First-principles data

r2SCAN+rVV10 predicts that Sr3O2I2 (C2/m) has a mean electron mass of 0.59 m_e.
r2SCAN predicts that alpha-Zn₂V₂O₇ has an elastic constant (C46) of -2.0 GPa.
r2SCAN predicts that LaPtGa₂Si (I4mm) has an elastic constant (C11) of 156 GPa, an elastic constant (C12) of 68.5 GPa, an elastic constant (C13) of 76.1 GPa, an elastic constant (C33) of 161 GPa, an elastic constant (C44) of 59.8 GPa and an elastic constant (C66) of 53.0 GPa.
r2SCAN predicts that RbTlUO4 (I4mm) has an electron mass (in the ab plane) of 36 m_e.
r2SCAN predicts that Rb₂Pb₂Si₂O₇ (P3̄m1) has a mean electron mass of 0.58 m_e.
r2SCAN gives Ta₃Mo₂ (R3̄m) a bulk modulus of 231 GPa.
r2SCAN predicts that CaPd2Ga (P63/mmc) has a states at the Fermi level of 0.39 per eV per atom.
r2SCAN+rVV10 shifted to the HSE06 gap predicts that Ag₆Br₅Cl (P3m1) has a refractive index at 589 nm (across c) of 2.11 and a refractive index at 589 nm (along c) of 2.23.
r2SCAN predicts that Fe₃Pd₁₂Zn (P4/mmm) has a site moments (Zn) of -0.03 μB.
r2SCAN gives Li2Ca2US6 (C2/m) a quadrupole coupling size (Ca) of 1.00 MHz, a highest NQR line (Ca) of 0.214 MHz, a field gradient Vzz (U) of 6.95 ×10²¹ V/m² and a field gradient's asymmetry (U) of 0.68.
r2SCAN+rVV10 shifted to the HSE06 gap gives SbF₃ (P4/nmm) a refractive index at long wavelengths of 1.58, an electronic permittivity of 2.49, a refractive index at 589 nm of 1.62, a birefringence at long wavelengths of 0.135, a birefringence at 589 nm of 0.158 and a Abbe number of 22. Experiment gives SbF3 (Ama2) a refractive index of 1.629 (powder, at 589 nm, greatest principal value, grain immersion in white light).
r2SCAN+rVV10 predicts that C22H28Ag2N4O10S2 (P-1) has a mean electron mass of 1.90 m_e.